Simulation summary

- Rb$_{4}$Re$_{2}$O$_{9}$ (space group P1, triclinic), start: r²SCAN: G0W0@r2SCAN minimum direct gap from r²SCAN-based G₀W₀ 5.29 eV, G₀W₀/r²SCAN gap difference E$_{g}$(direct) − E$_{g}$(fundamental) 0.00 eV
- ZrSiO$_{4}$ (zirconium orthosilicate) (space group I4$_{1}$/amd, tetragonal), start: r²SCAN: G0W0@r2SCAN minimum direct gap from r²SCAN-based G₀W₀ 7.59 eV, G₀W₀/r²SCAN gap difference E$_{g}$(direct) − E$_{g}$(fundamental) 0.28 eV
- Sr$_{2}$Sn$_{2}$V$_{4}$WMoO$_{22}$ (space group P1, triclinic), start: r²SCAN: G0W0@r2SCAN minimum direct gap from r²SCAN-based G₀W₀ 4.58 eV, G₀W₀/r²SCAN gap difference E$_{g}$(direct) − E$_{g}$(fundamental) 0.02 eV
- TlInGaI3 (space group P21/m), start: r²SCAN: G0W0@r2SCAN minimum direct gap from r²SCAN-based G₀W₀ 2.74 eV, G₀W₀/r²SCAN gap difference E$_{g}$(direct) − E$_{g}$(fundamental) 0.12 eV
- BeAl3As3Te (space group R3m), start: r²SCAN: G0W0@r2SCAN minimum direct gap from r²SCAN-based G₀W₀ 2.97 eV, G₀W₀/r²SCAN gap difference E$_{g}$(direct) − E$_{g}$(fundamental) 0.55 eV
- B8 magnesium telluride, start: r²SCAN: G0W0@r2SCAN minimum direct gap from r²SCAN-based G₀W₀ 3.49 eV, G₀W₀/r²SCAN gap difference E$_{g}$(direct) − E$_{g}$(fundamental) 1.41 eV; vs measured: MgTe (F-43m): band gap 3.5 eV (quoted in the Experimental column of Table 1)
- PbInTeI (space group R3m, rhombohedral), start: r²SCAN: G0W0@r2SCAN minimum direct gap from r²SCAN-based G₀W₀ 1.01 eV, G₀W₀/r²SCAN gap difference E$_{g}$(direct) − E$_{g}$(fundamental) 0.05 eV
- (NO)(PF$_{6}$) (nitrosonium hexafluorophosphate) (space group P1, triclinic), start: r²SCAN: G0W0@r2SCAN minimum direct gap from r²SCAN-based G₀W₀ 7.74 eV, G₀W₀/r²SCAN gap difference E$_{g}$(direct) − E$_{g}$(fundamental) 0.06 eV